| Compound | Symmetry | Method | Mean atomic volume [Å³ per atom] | measured |
|---|---|---|---|---|
| K2LiAg3V2O8 | P-4 | DFT-HSE06 | 15.2 | - |
| YAuAgAl | F-43m, no. 216 | DFT-PBEsol | 19.0 | - |
| MgAgInSe2S | Cm, no. 8 | DFT (LDA) | 25.2 | - |
| Sr3Ga2As4 | C2/c, no. 15 | PET-OMAD-S+D3(BJ) (machine-learned potential) | 25.2 | - |
| Zr (zirconium) | Fm-3m, no. 225 | DFT-r2SCAN | 23.3 | Zr (Im-3m): volume 23.72 Å³/atom (diffraction) |
| PdSi3P2 | P1, no. 1 | DFT-r2SCAN | 17.2 | - |
| Ga2Al3Sb5 | Cm, no. 8 | DFT-r2SCAN | 29.3 | - |
| NbPt3 | Pmmn, no. 59 | DFT-PBEsol | 15.4 | NbPt3 (P21/m): volume 15.35 Å³/atom (diffraction) |
| Sr2ScBiO6 | R-3 | DFT-r2SCAN | 13.8 | - |
| Ti3V2C5 | C2/m, no. 12 | PET-OMAD-S (machine-learned potential) | 9.4 | - |
| V4Mn7NiGa4 | P-43m, no. 215 | SevenNet-0 (machine-learned potential) | 12.2 | - |
| TiNb5Ni9 | Cm, no. 8 | DFT-r2SCAN | 13.3 | - |
| CaO2 | Immm | GAM | 13.3 | - |
| BaAlGa3O7 | P63 | MACE-MPA-0 (machine-learned potential) | 12.9 | - |
| β-cobalt | - | DFT (LDA) | 10.0 | volume 11.13 Å³/atom (diffraction) |
| Sc6SnGeS4 | C2/m | DFT-PBEsol | 18.6 | - |
| Mg3La3Au2In | P-62m | MACE-MPA-0 (machine-learned potential) | 26.3 | - |
| TaNb2Mo8 | C2/m, no. 12 | DFT-PBEsol | 15.9 | - |
| Ba4CrCuF12 | C2/m, no. 12 | DFT-r2SCAN | 15.6 | - |
| Ta2O3 | R-3, no. 148 | DFT-r2SCAN | 13.7 | - |
| CsRbK2Na4Se4 | I4mm, no. 107 | DFT-PBEsol | 30.1 | - |
| ZnGe2O5 | C2/c, no. 15 | MACE-MPA-0 (machine-learned potential) | 11.8 | - |
| Sc5PBiAs3 | Imm2, no. 44 | DFT-PBEsol | 20.7 | - |
| SbNO | Cc, no. 9 | DFT-PBEsol | 20.1 | - |